Calculated properties

compound & symmetry & case & experiment & theory & remark & result \\
\hline
W$_{2}$NbS$_{3}$Se$_{3}$ & Cm & - & - & HSE06+D3(BJ) & - & computed energy gap 0.00 eV \\
K$_{4}$SiCN$_{4}$ & C2/m & - & - & r²SCAN+D4 & - & average electron effective mass 0.67 mₑ \\
NbVAl$_{2}$ & I4/mmm & - & - & HSE06 & - & softest optical mode frequency at q = 0 (negative if unstable) 200.7 cm-1 \\
Li7TaO6 & R3 & +2.4% uniaxial strain along [0001] & - & WC & - & V/N 9.5 Å³ per atom \\
PtRhB2 & I-4m2 & at 3 GPa & - & PBEsol & without LO-TO splitting & highest Γ-point phonon frequency 821 cm-1 \\
Ti$_{2}$Ga & P6$_{3}$/mmc & - & volume 16.15 Å³/atom (diffraction) & LDA & - & V/N 15.1 Å³ per atom \\
Cu$_{2}$PtIn & I4/mmm & in the unit cell of Rh$_{2}$PtIn & - & LDA & - & electronic density of states near the Fermi level (within about 0.2 eV) 0.350 states/eV per atom; avg. Fermi velocity v$_{F}$ 9.953 10⁵ m/s \\
germanium carbide & P4$_{2}$/mnm & - & - & LDA (VWN) & - & computed direct band gap 2.222 eV \\
CaZn3Se3Te & R3m & - & - & HSE06 & - & computed direct band gap 1.637 eV; direction-averaged hole mass m$_{h}$ (harmonic mean) 0.325 mₑ \\
V6IrAl & Pm-3 & - & - & r²SCAN & - & electronic density of states near the Fermi level (within about 0.2 eV) 0.863 states/eV per atom \\
CdZnGa$_{4}$O$_{8}$ & R3m & - & - & r²SCAN & without LO-TO splitting & highest Γ-point phonon frequency 776 cm-1 \\
Zr2Ti3VO2 & Imm2 & -3.6% uniaxial strain along [010] & - & r²SCAN & - & computed energy gap 0.00 eV \\